Calculations on BaMg2P2 (P-3m1) with DFT-HSE06 yield a calculated bandgap energy of 1.79 eV. Calculations on SrSi2 (P63/mmc, #194) (spin-orbit: if heavy) with anisotropic Eliashberg theory in r²SCAN yield a r2SCAN superconducting critical temperature from the anisotropic Eliashberg equations with any spin–orbit coupling (SOC) correction applied of 0.6 K. With DFT-r2SCAN, we obtain for V2CrMnSi (Cm) a D_calc of 6.12 g cm⁻³, an energy above the lowest-energy combination of other phases of 80 meV per atom, an atomisation energy per atom of 4.45 eV/atom and a N(EF) of 0.21 per eV per atom. With r²SCAN+U, we obtain for Cu4WO5 (I-4, #82) a shear modulus of 11 GPa and an elastic modulus (E) of 29 GPa. Calculations on Ni3Ga2Al (P212121, #19) with DFT-r2SCAN yield a formation energy of -0.47 eV/atom. With DFT-HSE06, we obtain for Ba2ErTaO6 (I4/m, #87) (remark: 4f levels left out) a calculated smallest direct band-gap energy Eg,dir of 5.07 eV and a calculated band gap with SOC of 4.96 eV. With DFT-r2SCAN, we obtain for Pb2MoO4 (P-4, #81) a formation energy of -1.60 eV/atom. Calculations on KNbMo2Si6N12 (P63/mcm) with DFT-r2SCAN yield a total magnetic moment per atom of 0.00 μ_B/atom. Calculations on Al2CS (P-3m1, #164) with HSE06+D3 yield a calculated bandgap energy of 3.37 eV. With DFT-r2SCAN, we obtain for θ-CuGa2 (P4/mmm) a calculated bandgap energy of 0.00 eV. Calculations on MgGeSe3 (Pm) with r²SCAN+rVV10 yield a B0 of 32 GPa. With r²SCAN+U, we obtain for CrNbO4 (P2/c, #13) a largest atomic magnetic moment of 2.43 Bohr magnetons, a saturation magnetisation μ_0M_s of 0.00 T and a min(E_non-FM) − EFM of -2 meV per magnetic atom. With G0W0 from r²SCAN, with spin-orbit coupling where it matters, at 300 K, we obtain for Zr2N2S (P-3m1) a conduction-band density of states mass from G₀W₀ of 0.67 mₑ. With DFT-r2SCAN, we obtain for Be3N (P6322, #182) a mean atomic volume of 7.7 A^3/atom. With DFT-r2SCAN, we obtain for Ho6MgFeNi8Sb8 (F-43m) (remark: 4f moments left out; the magnetic order is undecided) a total magnetic moment per atom of 0.00 μ_B/atom. With r²SCANh, we obtain for SrGaAsO (P63mc, #186) a formation energy of -1.82 eV/atom. With r²SCAN+rVV10, we obtain for Tm3Ag3Sb4 (I-43d) a B0 of 82 GPa. Calculations on the (310) surface plane of ScHf4MoTc2O (P4/mmm, #123) with DFT-r2SCAN yield a surface energy σ of 2.36 J m⁻². Calculations on CdAl2SnP4 (P-4) (temperature: 300) with Boltzmann equation in PET-MAD, on a structure that the potential relaxed and DFT didn't yield a MLIP-BTE fraction of phonon thermal conductivity arising from intermode tunneling at 300 K of 1.58 %, a four-phonon scattering fraction for heat-carrying phonons at 300 K (BTE, MLIP) of 9.5 %, a MFP below which phonons contribute 50% of κ_lat at 300 K (ML potential, BTE) of 221.9 nm, a 300 K lattice thermal conductivity (LTC) along a from the Peierls–Boltzmann equation using a machine-learned potential of 14.87 W/(m·K), a κph,b (300 K, MLIP + BTE) of 14.87 W/(m·K) and a κL along c at 300 K (MLIP-BTE) of 8.18 W/(m·K). Calculations on HgC6 (P6/mmm, #191) with r²SCAN+rVV10 yield a total magnetic moment per atom of 0.00 μ_B/atom. Calculations on the (101) surface plane of SrPt2Ge2 (P21/c, #14) with DFT-r2SCAN yield a surface energy σ of 0.97 J m⁻². With DFT-r2SCAN, we obtain for SiO2 (C2, #5) a mean atomic volume of 15.1 A^3/atom. In experiments on SiO2 (P3221), the volume is 12.57 Å³/atom (diffraction). Calculations on cristobalite-type BPO4 (I-4) (temperature: 300) with Boltzmann equation in r²SCAN yield a κl,avg (300 K, phonon BTE, r2SCAN) of 55.15 W/(m·K), a r2SCAN phonon thermal conductivity κph in the direction of poorest heat conduction at 300 K of 49.6 W/(m·K), a highest-to-lowest directional ratio of lattice thermal conductivity κl at 300 K obtained by solving the BTE with r2SCAN force constants of 1.17, an average relative linewidth ⟨Γ/ω⟩ at 300 K from the r2SCAN phonon Boltzmann equation of 0.63 % and a proportion of κL due to wave-like phonon tunnelling at 300 K (Boltzmann equation, r2SCAN) of 0.34 %. Calculations on LiNi20Si2B6 (Fm-3m, #225) with DFT-r2SCAN yield a B0 of 241 GPa.